Computed values

1. TiV₂Rh₉ (P-3m1, trigonal): GAM E_form -0.41 eV per atom
2. L12 TaRh3 (Pm-3m), +1.2% uniaxial strain along [001]: r2SCAN mean atomic volume 14.5 Å³ per atom; vs lab value: unstrained TaRh3 (Pm-3m): volume 14.38 Å³/atom (diffraction)
3. NiAs-type titanium monosulfide, uniaxial strain ε = -2.4% along [1-100]: PET-MAD-S 1.6 (machine-learned potential) frequency of the lowest Γ-point optical mode (negative values denote imaginary frequencies) 220.4 cm-1
4. Y2ZnIn3 (Cm): r2SCAN electronic density of states near the Fermi level (within about 0.2 eV) 0.502 states/eV per atom, orientationally averaged unscreened plasma frequency 3.704 eV, direction-averaged resistivity scaling figure of merit (ρ_0λ) 20.41 10⁻¹⁶ Ω m²